First-principles data

- Ba4Ag3In [Pmm2]: r2SCAN mean atomic volume 37.6 Å³ per atom
- MgTe [R$\bar{3}$m, No. 166]: r²SCAN+rVV10 mean atomic volume 33.1 Å³ per atom; vs experimental value: MgTe (P63mc): volume 33.00 Å³/atom (diffraction)
- Rb$_{2}$CuP [Cmcm, No. 63]: r²SCAN+rVV10 mean atomic volume 28.4 Å³ per atom
- PrRh₃B₂ [#191]: r2SCAN mean atomic volume 13.5 Å³ per atom; vs experimental value: volume 13.37 Å³/atom (diffraction)
- LuCoIr$_{2}$B$_{2}$ [Cmmm, No. 65]: r2SCAN mean atomic volume 12.2 Å³ per atom
- CaMgZn$_{2}$H$_{8}$ [P$\bar{3}$, No. 147]: r2SCAN mean atomic volume 11.1 Å³ per atom
- YCuGe$_{3}$ [P2/m, No. 10]: r2SCAN mean atomic volume 18.7 Å³ per atom
- ReAlGe [I4mm, No. 107]: r2SCAN mean atomic volume 14.2 Å³ per atom
- K$_{3}$PdO$_{2}$ [Pnnm, No. 58]: r2SCAN mean atomic volume 22.2 Å³ per atom
- Rb$_{3}$WF$_{6}$ [P4/mnc, No. 128]: r²SCAN+U mean atomic volume 19.6 Å³ per atom
- La$_{3}$In$_{3}$Al$_{2}$ [Cmcm, No. 63]: r2SCAN mean atomic volume 27.8 Å³ per atom
- Ba4PdGa [C2/c]: r2SCAN mean atomic volume 41.7 Å³ per atom